DFT results

## Al₅P₃As₂ (I-4m2, no. 119)
PET-MAD-S 1.6 (machine-learned potential) results
volume: 21.5 Å³/atom

## Li₂GeMoO₆ (R-3, no. 148), external pressure of 2 GPa
optB88-vdW results
remark: doubtful
mean electron effective mass: 1.58 m_e

## InAlSb₂ (P3m1, no. 156), (0001) plane strained biaxially by +1.2%
PBE results
strain normal to the (0001) plane: -0.539 %

## TiRh (P-6m2, no. 187)
PET-OMAD-S (machine-learned potential) results
volume: 14.6 Å³/atom
measured: TiRh (P4/mmm): volume 14.60 Å³/atom (diffraction)

## Ba₂LaRuS₆ (R-3, no. 148), external pressure of 1.5 GPa
PET-OMat-S (machine-learned potential) results
volume: 25.5 Å³/atom

## TiCl3, sheet
PBE results
mean distance to the nearest neighbour: 2.427 Å
height between the outermost atoms: 2.811 Å
lattice constant a: 6.097 Å
mean distance from the Ti site to its 6 nearest neighbours: 2.427 Å

## TiTaSi₂ (Pmmm, no. 47), using the TiVSi₂ cell parameters
LDA results
mean distance to the nearest neighbour: 2.525 Å
mean distance from the Ta site to its 12 nearest neighbours: 2.657 Å

## ZrWMo2Si4 (Pmm2)
r2SCAN results
volume: 15.7 Å³/atom

## zinc blende SiGe (F-43m, no. 216), (001) plane strained biaxially by +1%
Tersoff (force field) results
volume: 21.5 Å³/atom

## InAl₂N₃ (P3m1, no. 156), -1% uniaxial strain parallel to [1-100]
PBEsol results
energy relative to the unstrained cell: 0.941 meV/atom
uniaxial stress, positive in tension: -2.346 GPa

## CoAu₂Cu₃ (P2/m, no. 10), (001) plane strained biaxially by +1%
EAM (force field) results
energy relative to the unstrained cell: 1.747 meV/atom
mean in-plane stress, positive in tension: 2.008 GPa

## TaNbP₂ (Imm2, no. 44), Imm2 ordering, 17% unlike pairs
PBE results
volume: 15.9 Å³/atom

## Mo₄SeTe₇ (Pm, no. 6)
WC results
remark: doubtful
mean electron effective mass: 0.52 m_e

## Ta₃Nb₅N₈ (Imm2, no. 44), -2.4% uniaxial strain parallel to [001]
PET-OMAD-S (machine-learned potential) results
energy relative to the unstrained cell: 8.289 meV/atom
uniaxial stress, positive in tension: -10.66 GPa

## YGaN₂ (R-3m, no. 166)
PET-MAD-S 1.6 (machine-learned potential) results
formation energy: -1.01 eV/atom

## LiLa₄CoO₈ (Cmmm, no. 65)
r2SCAN results
net magnetic moment: 0.00 μB/atom

## Sr₂H₃I (P-3m1, no. 164), +2% uniaxial strain parallel to [1-100]
PET-OMat-S (machine-learned potential) results
volume: 20.3 Å³/atom

## BaHfInSn2 (Cmmm)
PBEsol results
theoretical band gap: 0.00 eV

## IrCo₂Cu₂Al₁₀ (P4mm, no. 99), (001) plane strained biaxially by +1%
rSCAN results
density of states within about 0.4 eV of the Fermi level: 0.409 states/eV per atom

## Ag₂NiSn (P4/nmm, no. 129), (110) plane strained biaxially by +3%
r2SCAN results
volume: 17.0 Å³/atom

## Sn2SeTe (P4/mmm)
r2SCAN results
volume: 29.9 Å³/atom

## Ge₂N₂O (Cc, no. 9), +0.5% uniaxial strain parallel to [010]
PBEsol results
volume: 13.5 Å³/atom
measured: unstrained Ge2N2O (Cmc21): volume 13.68 Å³/atom (diffraction)

## Fe2MnNi (P2/m)
PBE results
remark: not the ground state
density: 8.602 g/cm³
mean distance to the nearest neighbour: 2.468 Å
lattice constant a: 4.319 Å
lattice constant b: 2.468 Å
lattice constant c: 4.326 Å
β of the conventional cell: 109.4 °

## TiWC2 (P4/mmm)
revPBE results
elastic Debye temperature: 692.4 K